Computed values

PBE+D3(BJ) predicts that LiPSe2 (space group Cm) has a theoretical direct band gap of 0.188 eV.

PET-OMAD-S (machine-learned potential) gives ordered CdSe0.4Te0.6 (space group Cm) a mean atomic volume of 32 Å3/atom.

Tersoff (force field) predicts that silicon dicarbide (space group P-3m1) (under biaxial strain of -0.5% in the (0001) plane) has a minimum optical phonon frequency ω_min at the Γ point (imaginary modes negative) of 270.1 cm-1.

BLYP predicts that monoclinic barium bismuth oxide (space group C2/m) (under uniaxial strain of -0.5% in the [010] direction) (remark: doubtful: the gap is so narrow that the bands may be crossed or inverted) has a theoretical direct band gap of 1.012 eV.

PBE gives V2CO (space group R-3m) (under biaxial strain of -4.5% in the (0001) plane) a mean atomic volume of 9 Å3/atom.

mBJ predicts that magnesium cadmium zinc sulfide (MgCdZn2S4) (space group Pm) has a theoretical direct band gap of 3.410 eV.

SevenNet-0+D3(BJ) (machine-learned potential) predicts that vacancy-ordered double perovskite cesium hexachloropalladate has a mean atomic volume of 30 Å3/atom.

PBEsol predicts that PrRu3B2 (space group P6/mmm) has a mean atomic volume of 13 Å3/atom. In the lab, it shows a volume of 13.32 Å³/atom (diffraction).

rev-vdW-DF2 gives cobalt silver telluride (CoAgTe4) (space group P2/m) (under biaxial strain of -0.75% in the (001) plane) a longest Co–X distance (X = first-shell neighbor) of 2.576 Å and a strain perpendicular to the (001) plane of 0.604 %.

PBEsol gives tantalum niobium nitride (TaNbN) (space group P3m1) (under uniaxial strain of -0.5% in the [0001] direction) a N(E) within ~0.2 eV of E_F of 0.367 states/eV per atom, an average Fermi velocity of 6.537 10⁵ m/s, a strain-induced change in total energy of 0.442 meV per atom and a σ_uniaxial (tensile > 0) of -1.582 GPa.

PBE+D3(BJ) gives Ag6Cl5I (space group Cmmm) (remark: doubtful: it includes the strain energy of another functional's geometry) a heat of formation of -0.5 eV atom⁻¹.

PBEsol gives ordered In0.5Ga0.5Bi (space group P-4m2) an a of 4.784 Å, a cell parameter along the c axis of 4.793 Å, a mass density of 9.122 g/cm^3 and an average nearest-neighbor distance ⟨d_NN⟩ of 3.063 Å.

PBE predicts that Ti2CN (space group P-3m1) has a mean atomic volume of 10 Å3/atom.

PBE predicts that GeSi8C (space group Imm2) has a longest C–X distance (X = first-shell neighbor) of 2.106 Å.

rev-vdW-DF2 predicts that GaBNSb (space group Pmm2) has a mean atomic volume of 17 Å3/atom.

LDA predicts that an atomically thin sheet of Y2Ge2S5 has a theoretical band gap of 1.0 eV.

PBEsol gives the Mn-Fe-Pd-Ni compound MnFePdNi (space group P4mm) a mean atomic volume of 12 Å3/atom.

PBE predicts that ordered Ta0.5Nb0.5W (space group C2/m) (ordered C2/m structure with 67% unlike-atom pairs) has a N(E) within ~0.4 eV of E_F of 0.700 states/eV per atom and a ΔE relative to the P2/m configuration of -5.249 meV per atom.

r²SCAN gives scandium lutetium aluminum selenide (ScLuAl2Se6) (space group P2_1/c) a mass density of 5.321 g/cm^3, an average nearest-neighbor distance ⟨d_NN⟩ of 2.497 Å, an a of 10.00 Å, a b-axis lattice constant of 6.816 Å, a cell parameter along the c axis of 6.967 Å and a β (conventional cell) of 100.7 degrees.

PBE+U predicts that Ca2Fe2SiO7 (space group P21) has a total magnetic moment per atom of 0.0 μB/atom.

LAK gives the Fe-Pt-Co compound Fe3Pt2Co3 (space group P-4m2) (under biaxial strain of +1% in the (001) plane) a N(E) within ~0.2 eV of E_F of 0.639 states/eV per atom, a spin polarisation in the vicinity of the Fermi level of -68.02 % and a max. atomic spin moment m_s of 3.208 Bohr magnetons.

PBEsol gives BaSrSnTiO6 (space group F-43m) (at 5 gigapascals) an a of 7.967 Å, a mass density of 6.403 g/cm^3, an average nearest-neighbor distance ⟨d_NN⟩ of 2.127 Å and an average of the 6 shortest interatomic distances from the Sn site of 2.041 Å.

r²SCAN predicts that ordered Si0.5Ge0.25Sn0.25 (space group P3m1) (under uniaxial strain of +1.5% in the [0001] direction) has an a of 4.063 Å, a cell parameter along the c axis of 13.66 Å, a mass density of 4.208 g/cm^3, an average nearest-neighbor distance ⟨d_NN⟩ of 2.482 Å, a d_min(Ge–first shell) of 2.467 Å and a longest Ge–X distance (X = first-shell neighbor) of 2.569 Å.

PBE gives titanium vanadium oxide (Ti3VO8) (space group Immm) (under uniaxial strain of +1% in the [010] direction) a max. atomic spin moment m_s of 0.875 Bohr magnetons, a strain-induced change in total energy of 1.090 meV per atom and a σ_uniaxial (tensile > 0) of 3.668 GPa.